Experimentally, undoped LaAlO3 (R-3c) has a band gap of 5.6 eV (single crystal, optical measurement). HISS predicts that a substitutional vanadium impurity at the lanthanum site in rhombohedral lanthanum aluminum oxide (1-in-8 replacement) (remark: doubtful) has a calculated maximum gap around the Fermi energy of 5.475 eV.
HSE predicts that WCrB(100) surface in Immm (4.6 Å thin film) (remark: doubtful: it includes the strain energy of another functional's geometry) has an E_surf of 4.4 J/m².